{"formula": "Hg3AsS4Cl", "sg": "P6_3mc, hexagonal", "xc": "DFT-r2SCAN", "mean atomic volume [Å^3/atom]": 25}
{"formula": "SrSeO4", "sg": "P2_1/c, monoclinic", "experiment": "b = 7.34 Å (single crystal, single-crystal X-ray diffraction, on the paper's own axes)", "xc": "RPBE", "lattice parameter a [Å]": 7.070, "b [Å]": 7.627, "cell parameter along the c axis [Å]": 8.923, "β [deg]": 126.08}
{"formula": "Ti2GaN", "sg": "P63/mmc", "xc": "HSEsol", "heat of formation [eV/atom]": -1.4}
{"formula": "vuorelainenite (MnV2O4)", "experiment": "saturation moment per atom 0.293 μB (spinel, 4 K)", "xc": "r²SCAN+D4", "magnetization M [μB per atom]": 0.4}
{"formula": "tetragonal TlS", "sg": "I4/mcm, tetragonal", "experiment": "formation enthalpy -52.72 kJ/mol (298 K)", "xc": "vdW-DF-cx", "heat of formation [eV/atom]": -0.2}
{"formula": "BiTeI", "sg": "P3m1, trigonal", "case": "on the r2SCAN+rVV10 structure", "xc": "r²SCAN+rVV10 with independent particles and HSE06's gap", "remark": "at long wavelengths", "optical refractive index": 3.36, "optical birefringence": 0.220}
{"formula": "OsGe2", "sg": "C2/m, monoclinic", "xc": "DFT-PBE", "heat of formation [eV/atom]": -0.1}
{"formula": "Ta4AlC3 MAX phase", "experiment": "bulk modulus 261 GPa (high-pressure X-ray diffraction)", "xc": "DFT-PBE", "B_0 [GPa]": 235}
{"formula": "ScMn2 Laves phase", "xc": "revPBE+D3", "heat of formation [eV/atom]": -0.2}
{"formula": "NdTe2", "sg": "P4/nmm, tetragonal", "experiment": "a = 4.413, c = 9.026 Å (diffraction)", "xc": "AM05", "lattice parameter a [Å]": 4.433, "cell parameter along the c axis [Å]": 9.067}
{"formula": "YNiSb", "sg": "F-43m, cubic", "experiment": "a = 6.312 Å (diffraction)", "xc": "DFT-PBEsol", "lattice parameter a [Å]": 6.269}
{"formula": "SeCl4", "sg": "C2/c", "experiment": "formation enthalpy -188.7 kJ/mol (298 K)", "xc": "vdW-DF2", "heat of formation [eV/atom]": -0.5}
{"formula": "YAg2", "sg": "I4/mmm, tetragonal", "experiment": "a = 3.701, c = 9.201 Å (MoSi2 type)", "xc": "PBE+D3", "lattice parameter a [Å]": 3.682, "cell parameter along the c axis [Å]": 9.161}
{"formula": "K2EuGeSe5", "sg": "P2_1/c, monoclinic", "xc": "DFT-r2SCAN", "spin moment per Eu atom [Bohr magnetons]": 6.84}
{"formula": "W18O49", "sg": "P2/m", "xc": "optB88-vdW", "magnetization M [μB per atom]": 0.0}
{"formula": "CsCdAuS2", "sg": "Cmme, orthorhombic", "experiment": "a = 6.583, b = 14.055, c = 6.037 Å (diffraction, on the paper's own axes)", "xc": "r²SCAN+D3", "lattice parameter a [Å]": 6.558, "b [Å]": 13.987, "cell parameter along the c axis [Å]": 6.060}
{"formula": "monoclinic CuMnO2", "experiment": "a = 5.592, b = 2.883, c = 5.892 Å (on the paper's own axes)", "xc": "r²SCAN+D4", "lattice parameter a [Å]": 5.595, "b [Å]": 2.871, "cell parameter along the c axis [Å]": 5.863, "β [deg]": 103.97}
{"formula": "spinel CoCr2O4", "experiment": "formation enthalpy -1438 kJ/mol, or -2.1296 eV/atom (298 K)", "xc": "RPBE", "heat of formation [eV/atom]": -1.6}
{"formula": "skutterudite IrAs3", "xc": "vdW-DF3-opt2", "polycrystalline shear modulus G [GPa]": 86.1, "aggregate Young's modulus [GPa]": 213, "isotropic Poisson's ratio": 0.234, "elastic tensor component C11 [GPa]": 260, "elastic tensor component C12 [GPa]": 70.3, "elastic tensor component C13 [GPa]": 70.3}
{"formula": "Ru", "experiment": "volume 13.55 Å³/atom (diffraction)", "xc": "AM05", "mean atomic volume [Å^3/atom]": 13}
{"formula": "fluorite TbO2", "sg": "Fm-3m, cubic", "case": "4f electrons in the valence", "experiment": "formation enthalpy -971.5 kJ/mol (298 K)", "xc": "r²SCAN+rVV10", "heat of formation [eV/atom]": -3.5}
{"formula": "rutile CrO2", "xc": "B3LYP", "Debye temperature θ_D [K]": 819}
{"formula": "Bi2Ga4O9", "sg": "Pbam", "experiment": "bulk modulus 102 GPa (synchrotron powder XRD in diamond anvil cell)", "xc": "B3LYP", "B_0 [GPa]": 95}
{"formula": "half-Heusler HfCoSb", "sg": "F-43m", "xc": "DFT-r2SCAN", "binding energy per atom relative to free atoms [eV/atom]": 5.24}